First-principles data

Formula & Symmetry & Case & Method & Remark & Result & experimental value \\
\hline
TlGaO2 & Ima2 & - & r2SCAN & - & calculated smallest direct gap 2.869 eV & - \\
Sn2Ge3SeTe4(11-20) & R3m & thickness t = 6.5 Å & HSE06 & doubtful: the cell's symmetry or starting geometry may have kept it from a lower structure & calculated smallest direct gap 1.056 eV & - \\
LaAuS2 & Pmma & - & MS1 & - & calculated smallest direct gap 0.740 eV & - \\
MgCd2S2Te & P3m1 & (11-20) surface, 10.6 Å film & HISS+SOC & - & calculated smallest direct gap 2.300 eV & - \\
KYbS2 & - & (11-20)-oriented film, approx. thickness 8 Å, Cs instead of the outermost K & PBEsol & 4f levels left out & calculated smallest direct gap 2.317 eV & - \\
In3GaP2Sb2 & R3m & (11-20) surface, 4.3 Å film & PBEsol & - & calculated smallest direct gap 1.523 eV & - \\
YTaO4(110) & I41md & thickness t = 12.2 Å & HSE06 & - & calculated smallest direct gap 5.110 eV & bulk YTaO4 (C2/c): optical gap = 5.0 eV (single crystal, absorption edge from Tauc plots of polarized transmittance) \\
BeZn3Te4(100) & I-42m & thickness t = 14.9 Å & TM & - & calculated smallest direct gap 1.216 eV & - \\
ordered W0.5Mo0.5S2 & Cm & two-dimensional (2D) nanosheet, 1 ML & HSE12s & - & calculated smallest direct gap 2.085 eV & bulk W0.5Mo0.5S2 (alloy, 2H, P63/mmc): smallest direct gap = 1.94 eV (80 K, reflectance spectroscopy) \\
Ca3Ag2F8(100) & P2/m & thickness t = 6.7 Å & HSE06 & - & calculated smallest direct gap 4.023 eV & - \\
Hg4ZnSe2Te3(11-20) & R3m & thickness t = 6.6 Å & PBEsol & - & calculated smallest direct gap 0.877 eV & - \\
YInV2O8 & I-4m2 & - & HSE06 & - & calculated smallest direct gap 4.241 eV; hole mass (harmonic mean over directions) 3.866 m_e & - \\
CaBi2O6(11-20) & P-31m & thickness t = 5.5 Å & HISS & - & calculated smallest direct gap 3.225 eV & - \\
β-cristobalite-type GeO2 & I-42d & (110) surface, 9.0 Å film & SCAN & - & calculated smallest direct gap 2.813 eV & bulk GeO2 (rutile, P42/mnm): band gap = 4.68 eV (10 K, optical absorption) \\
ordered Bi2Se0.5Te2.5(010) & C2/m & thickness t = 4.3 Å & HSE06 & - & calculated smallest direct gap 0.686 eV & - \\
Sr2BiI & - & (11-20) film, about 10 Å thick (on the ordered crystal's own axes), with As for the outermost Bi & HSE06 & - & calculated smallest direct gap 1.553 eV & - \\
InGa4As4Sb & Cm & - & HSE06 & - & calculated smallest direct gap 0.693 eV & - \\
BaIrAlO6(11-20) & P312 & thickness t = 7.6 Å & HSEsol & - & calculated smallest direct gap 1.040 eV & - \\
Bi3Sb3S4Te5 & P1 & - & LDA & - & calculated smallest direct gap 0.573 eV & - \\
Rb2PdSSe & Imm2 & - & HSE06 & - & calculated smallest direct gap 2.640 eV & - \\
Cd3HgSeTe3 & Cm & (010) surface, 11.3 Å film & HISS & - & calculated smallest direct gap 1.935 eV & - \\
ScAlTa2O8(010) & Cmmm & thickness t = 10.1 Å & r2SCAN & - & calculated smallest direct gap 2.576 eV & - \\
Cd5S3SeTe & Imm2 & (100) surface, 4.3 Å film & PBEsol & - & calculated smallest direct gap 1.522 eV & - \\
Fr2PoCl4Br2 & I4/mmm & (100) surface, 7.7 Å film & HSE12 & - & calculated smallest direct gap 4.521 eV & - \\
RhAl3S6(11-20) & R-3 & thickness t = 12.0 Å & HSE06 & - & calculated smallest direct gap 1.657 eV & - \\
Y2CI2 & P-3m1 & two-dimensional (2D) nanosheet, 1 ML & HSE12s+SOC & - & calculated smallest direct gap 1.588 eV; hole mass (harmonic mean over directions) 0.283 m_e & - \\
MgPb3S4(11-20) & R-3m & thickness t = 10.1 Å & HSE06 & - & calculated smallest direct gap 1.095 eV & - \\
AgZnPS4 & I-4 & (100) surface, 8.5 Å film & HSE06 & - & calculated smallest direct gap 3.577 eV & bulk AgZnPS4 (Pna21): band gap = 2.76 eV (powder, optical gap) \\
SrPbSe2(110) & P4/mmm & thickness t = 15.4 Å & HSE06 & - & calculated smallest direct gap 1.425 eV & - \\
Pb5SSe3Te & Cm & - & PBEsol & - & calculated smallest direct gap 0.296 eV & - \\
CdHg4Te5 & Imm2 & (100) surface, 6.9 Å film & PBEsol & doubtful: the cells may differ in a second way, such as a distortion that only some of them made, so their differences needn't come from the stated change & calculated smallest direct gap 0.884 eV & bulk CdHg4Te5 (alloy, F-43m): band gap = 0.15 eV (295 K, standard empirical value) \\
ordered Cd0.2Zn0.8Te & Cm & - & sX-LDA & - & calculated smallest direct gap 1.707 eV & - \\